| crystal | space group | case | experiment | functional | remark | result |
|---|---|---|---|---|---|---|
| (100) InPd<sub>2</sub>Ti<sub>2</sub> surface | P4/mbm, No. 127 | film thickness 14.7 Å | - | r²SCAN+SOC | - | E<sub>surf</sub> 1.87 J/m^2 |
| (10-10) Ga<sub>4</sub>Co<sub>2</sub>RuY surface | R-3m, No. 166 | film thickness 3.5 Å | - | DFT (PBEsol) | - | net spin moment 0.19 μB/atom |
| AgNa<sub>3</sub>Ra<sub>2</sub>Si<sub>2</sub>S<sub>8</sub> | P2, No. 3 | - | - | HSE12s | - | reflectance at 589 nm 14.65 %; RI at 589 nm 2.240; imaginary refractive index (589 nm) 0.000; RI at 193 nm 2.697; imaginary refractive index (193 nm) 1.539 |
| Mn2Rh3Ge | - | (010) film, about 13 Å thick (on the ordered crystal's own axes), with Re for the outermost Mn | - | HSEsol | - | net spin moment 1.42 μB/atom |
| W<sub>3</sub>Ti | Fm-3m, No. 225 | - | - | DFT (PBEsol) | - | atomic volume 15.5 Å^3/atom |
| (100) AlZn<sub>2</sub>Cu<sub>5</sub> surface | I4/mmm, No. 139 | film thickness 7.4 Å | - | DFT-LDA | doubtful: it includes the strain energy of another functional's geometry | E<sub>surf</sub> 2.17 J/m^2 |
| rock-salt HfC | Fm-3m | - | - | HSE06 hybrid DFT | - | density of electronic states g(E) within roughly 0.4 eV on either side of the Fermi level 0.098 states/eV per atom |
| La2RuIrP2O2 | P-4m2 | neutral P vacancy, 32-atom cell | - | r2SCAN meta-GGA | - | average outward displacement of the defect's nearest neighbors 0.046 angstrom; maximum atomic displacement in the host lattice 0.064 angstrom |
| (001) AuHf<sub>4</sub>S<sub>8</sub> surface | F-43m, No. 216 | film thickness 5.2 Å | - | PET-OMat-S (machine-learned potential) | - | E<sub>surf</sub> 0.40 J/m^2 |
| CdRb<sub>2</sub>Ge | Cmcm, No. 63 | - | - | M05 | - | calculated width of the largest electronic gap close to E<sub>F</sub> 1.496 eV; calculated electronic gap between occupied and empty levels 1.496 eV |
| ZrHfCS | P6<sub>3</sub>mc, No. 186 | Br substituting for S (Br<sub>S</sub>), sublattice concentration 1/8 | - | BEEF-vdW | - | density of electronic states g(E) within roughly 0.4 eV on either side of the Fermi level 0.265 states/eV per atom |
| CaSnO3 | Cmcm | (110) surface, 6.0 Å film | - | DFT (PBEsol) | - | electron affinity χ 3.42 eV |
| wurtzite-derived Mg<sub>2</sub>PN<sub>3</sub> | - | As substituting for N (As<sub>N</sub>) (next to 2 P), sublattice concentration 1/18 | undoped Mg2PN3 (Cmc21): band gap 5.0 eV (powder, diffuse reflectance) | DD-RSH-CAM | - | calculated width of the largest electronic gap close to E<sub>F</sub> 4.670 eV; calculated electronic gap between occupied and empty levels 4.670 eV |
| AgZrHf<sub>2</sub>N | P4/mmm, No. 123 | neutral B interstitial defect (B<sub>i</sub>), vs. pure elements, 30 atoms/cell | - | r²SCAN+SOC | doubtful: it includes the strain energy of another functional's geometry | defect formation enthalpy ΔH<sub>f</sub> -0.23 eV |
| Cs2CrF6 | Fm-3m | (110) surface, 12.6 Å film | - | r2SCAN meta-GGA | doubtful: the cells may differ in a second way, such as a distortion that only some of them made, so their differences needn't come from the stated change | average nearest-neighbor distance 2.105 angstrom; shortest interatomic distance d<sub>min</sub> 1.813 angstrom |
| (010) Zr<sub>5</sub>CaN<sub>6</sub> surface | C2/m, No. 12 | film thickness 14.6 Å | - | PET-MAD-S 1.6 (machine-learned potential) | - | E<sub>surf</sub> 3.30 J/m^2 |
| HfZr6In | P4/mmm | neutral Zr vacancy (next to 4 Hf and 8 Zr), 32-atom cell | - | DFT (PBEsol) | - | density of electronic states g(E) within roughly 0.4 eV on either side of the Fermi level 1.216 states/eV per atom |
| (100) MoWNb surface | I4mm, No. 107 | film thickness 11.1 Å | - | r2SCAN meta-GGA | - | E<sub>vac</sub> − E<sub>F</sub> 4.07 eV |
| Zr<sub>5</sub>GeN<sub>8</sub> | I-4, No. 82 | - | - | TM | doubtful: the cell and its end members may not have kept one structure | energy relative to the composition-weighted average of Zr<sub>3</sub>N<sub>4</sub> and Ge<sub>3</sub>N<sub>4</sub> in their I-43d forms 156.7 meV atom⁻¹ |
| RuB2 | Pmmn | Ga substituting for B, 1 in 16 | - | DFT (PBEsol) | - | energy of substitution 2.31 eV |
| Al<sub>4</sub>Co<sub>3</sub>Mn | P4/mmm, No. 123 | - | - | DFT (PBEsol) | - | transverse acoustic velocity v<sub>T</sub> in polycrystalline form 4.299 km s⁻¹; θ<sub>D</sub> from the mean sound velocity 627.8 K |
| FeVMg<sub>6</sub>O<sub>8</sub> | P4/mmm, No. 123 | neutral vanadium on the Mg site (site 1 of 3), 32-atom simulation cell | - | optB86b-vdW | - | density of electronic states g(E) within roughly 0.4 eV on either side of the Fermi level 0.367 states/eV per atom; spin polarization near E<sub>F</sub> 10.00 %; net μ<sub>spin</sub> per cell 15.36 μB; highest spin magnetic moment among all atomic sites 3.292 μB |
| (001) RhIr<sub>2</sub> surface | Immm, No. 71 | film thickness 8.1 Å | - | r²SCAN+SOC | doubtful: it includes the strain energy of another functional's geometry | E<sub>surf</sub> 3.26 J/m^2 |
| CuCo<sub>4</sub>Ta | F-43m, No. 216 | neutral Co vacancy defect (Vac<sub>Co</sub>), vs. pure elements, 24 atoms/cell | - | PET-OMat-S (machine-learned potential) | - | defect formation enthalpy ΔH<sub>f</sub> 1.22 eV |